DFT results

WC predicts that wurtzite LiF in P63mc (+1% biaxial strain in the (0001) plane) has an energy relative to the unstrained cell of 0.415 meV/atom and a mean in-plane stress, positive in tension of 0.655 GPa. GGA-PBE predicts that rutile tin(IV) oxide (remark: doubtful) has a static permittivity of 13. As measured, it has a static permittivity of 9 (ceramic). WC predicts that AlGaO3 in R32 has a theoretical smallest direct gap of 4.150 eV. Experiment gives AlGaO3 (alloy, R-3c) a band gap of 6.45 eV (film, XPS energy-loss onset). GGA-PBEsol gives In2Ga2P3As in R3m (+3% biaxial strain in the (0001) plane) an energy relative to the unstrained cell of 17.02 meV/atom and a mean in-plane stress, positive in tension of 3.830 GPa. HSE06@PBE predicts that trigonal ordered Cd0.5Zn0.5S in No. 156 (+4.5% biaxial strain in the (11-20) plane) has a theoretical band gap of 1.9 eV. PET-OMat-S (machine-learned potential) predicts that monoclinic PdNiSi2 in No. 4 has an energy of formation of -0.3 eV per atom. GFN1-xTB (tight binding) gives orthorhombic Al2InP2As in No. 44 (remark: without LO-TO splitting) a top optical phonon of 398 cm⁻¹. GGA-PBE gives triclinic NbTaO5 in No. 1 (P1 order with 67% unlike pairs) (remark: doubtful: the cells may differ in a second way, such as a distortion that only some of them made, so their differences needn't come from the stated change) a volume of 14 Å³ per atom. RPBE gives monoclinic Ni2Co2SiGe3 in No. 6 (remark: doubtful: it includes the strain energy of another functional's geometry) an energy of formation of -0.3 eV per atom. GGA-PBEsol predicts that wurtzite cadmium monosulfide in No. 186 (+1% biaxial strain in the (10-10) plane) has a lattice constant c of 6.788 Å, a density of 4.793 g/cm³, a mean distance to the nearest neighbour of 2.529 Å, a shortest distance from S to its first shell of neighbours of 2.529 Å, a longest distance from S to its first shell of neighbours of 2.540 Å and a strain normal to the (10-10) plane of -1.131 %. In experiments on unstrained CdS (greenockite, hexagonal, P63mc), the density is 4.82 g/cm³. In experiments on unstrained CdS (hexagonal, P63mc), a = 4.14, c = 6.71 Å. GGA-PBEsol gives beta′-ZnAg in No. 221 (remark: doubtful) a mean Fermi velocity of 14.15 10⁵ m/s. SCAN predicts that orthorhombic CuAuIn in No. 74 has a theoretical band gap of 0.0 eV. PET-OMat-S (machine-learned potential) predicts that BaGaGeH in P3m1 (+1.5% biaxial strain in the (11-20) plane) has a volume of 22 Å³ per atom. AM05 gives PtNi3Si4 in Pm a density of states within about 0.2 eV of the Fermi level of 0.280 states/eV per atom. GGA-PBE predicts that monoclinic zirconium(IV) oxide in No. 14 (-0.75% biaxial strain in the (001) plane) has a theoretical smallest direct gap of 3.733 eV. Experiment gives unstrained ZrO2 (monoclinic, P21/c) a smallest direct gap of 5.3 eV (electron energy loss spectroscopy). PET-OMat-S (machine-learned potential) gives cubic Re2Hg2O7 in No. 227 a lowest optical phonon at the zone centre (negative if imaginary) of 54.52 cm⁻¹. AM05 predicts that AlCu in R-3m has a volume of 13 Å³ per atom. In experiments on AlCu (C2/m), the volume is 14.03 Å³/atom (diffraction). GGA-PBE gives trigonal ordered Si0.125Ge0.875 in No. 156 a bulk modulus of 63 GPa. r²SCAN+SOC predicts that rhombohedral Sn2Au3Ni3 in No. 160 (at 20 GPa) has a theoretical band gap of 0.0 eV. rigid-ion Morse (force field) gives tetragonal SnTiBa2O6 in No. 123 (-0.5% biaxial strain in the (001) plane) a volume of 13 Å³ per atom. GGA-PBE predicts that tetragonal AlScLa2O6 in No. 123 has a theoretical band gap of 3.0 eV. PET-OMat-S (machine-learned potential) predicts that AlB2-type Ga2Ba in No. 191 (remark: without LO-TO splitting) has a top optical phonon of 179 cm⁻¹. GGA-PBE gives SrPbO2 in P4/mmm (remark: without LO-TO splitting) a top optical phonon of 233 cm⁻¹. rev-vdW-DF2 predicts that CdI2-type iron diiodide (-4.5% biaxial strain in the (0001) plane) has a strain normal to the (0001) plane of 2.738 %. GGA-PBEsol predicts that orthorhombic ZrAl2CaO6 in No. 44 has a mean electron mass of 1.19 electron masses. HSE06@PBE predicts that tetragonal Sn2Ba3 in No. 96 (-1.5% uniaxial strain along [001], other dimensions held) (remark: doubtful: the k-points may have missed a band edge, or a crossing of bands) has a theoretical band gap of 0.9 eV. GGA-PBE gives rhombohedral AlIn3P2As2 in No. 160 (+0.75% uniaxial strain along [1-100]) an energy relative to the unstrained cell of 0.373 meV/atom and a uniaxial stress, positive in tension of 0.623 GPa. PBE+D4 predicts that NaNO2 in Imm2 (-2.4% biaxial strain in the (100) plane) has a volume of 13 Å³ per atom. Experiment gives unstrained NaNO2 (Imm2) a volume of 13.92 Å³/atom (diffraction). PET-OMat-S+D3(BJ) (machine-learned potential) gives rhombohedral MnPbI4 in No. 166 (-0.5% biaxial strain in the (0001) plane) a volume of 36 Å³ per atom. LAK gives trigonal ordered In0.5Al0.5N in No. 156 (-0.5% biaxial strain in the (0001) plane) a theoretical band gap of 1.6 eV. In experiments on In0.5Al0.5N (alloy, wurtzite, P63mc), the optical gap is 2.56 eV (film, sputtered on sapphire, degenerate n-type 10^20-10^21 cm-3, Burstein-Moss shifted). SevenNet-l3i5 (machine-learned potential) gives rhombohedral ordered GaAs0.5Sb0.5 in No. 160 an energy of formation of -0.2 eV per atom. r²SCAN gives cubic PtVSi in No. 216 a net moment of 0.3 μB per atom.